With r²SCAN, we obtain for BaPtGe [P213] an energy of formation of -1.02 eV per atom. Calculations on the (110) zinc-blende AlP surface with r²SCAN yield an ionization potential of 5.96 eV. With r²SCAN+rVV10, we obtain for ZnGaPS [#160] a density of 4.16 g/cm³, an energy above competing phases of 25 meV/atom and a cohesive energy of 3.55 eV/atom. Calculations on BaSrFe4O8 [#162] (element: Fe) with PBEsol+U+V (U and V by linear response) yield a largest moment of an atom by PBEsol+U+V of 3.57 μB. With diffusion Monte Carlo on cohesion (with LDA's fixed nodes), we obtain for Ba3(BO3)P [#194] a cohesive energy by diffusion Monte Carlo of 5.40 eV per atom. Calculations on FePt5 [#65] (double counting: fixed, bands: r2scan, kelvin: 600) with r²SCAN+DMFT at 600 K with a fixed double counting yield a magnetic ions' share of the states at the poorer edge of the gap by DMFT, taken as 0 if there is no gap or a wide band sets it of 0.00 %. Calculations on the (100) EuGa4 surface [#139] with r²SCAN yield a surface energy of 0.78 J/m². Calculations on Fe2GaSi [#225] with r²SCAN (remark: the magnetic order is undecided) yield a net moment of 0.00 μB per atom. Calculations on the (21-31) Li6CuGa2 surface [#166] with r²SCAN yield a work function of 2.82 eV. Calculations on AlVO3 [R-3] with r²SCAN+U yield a shear modulus of 114.6 GPa and a Young's modulus of 297 GPa. Calculations on Fe5Ge2 [#166] with r²SCAN yield a density of 8.20 g/cm³, an energy above competing phases of 51 meV/atom, a cohesive energy of 4.46 eV/atom and a states at Fermi level of 0.45 per eV per atom. Calculations on delafossite PdRhO2 with r²SCAN yield a density of 8.33 g/cm³, an energy above competing phases of -19 meV/atom, a cohesive energy of 4.54 eV/atom and a states at Fermi level of 0.15 per eV per atom. With r²SCAN, we obtain for Ag2InAlSe4 [#82] a Debye mean of the sound speeds of 1.90 km/s, a highest sound speed in any direction of 3.95 km/s, a lowest sound speed in any direction of 1.31 km/s, an acoustic impedance of a polycrystal of 19.9 MRayl and a least lattice thermal conductivity at 300 K by Cahill's model of 0.43 W/(m K). With r²SCAN, we obtain for zinc-blende GaN a volume of 11.4 Å³ per atom. Experiment gives GaN (P63mc) a volume of 11.52 Å³/atom (diffraction). Calculations on the (221) Ti3InO surface [#221] with r²SCAN yield a work function of 3.92 eV. Calculations on SnV2O6 [C2/m] with r²SCAN+U yield a largest atomic moment of 0.77 μB, a magnetisation of 0.00 T and a lead of parallel spins over the best other order of -22 meV per magnetic atom.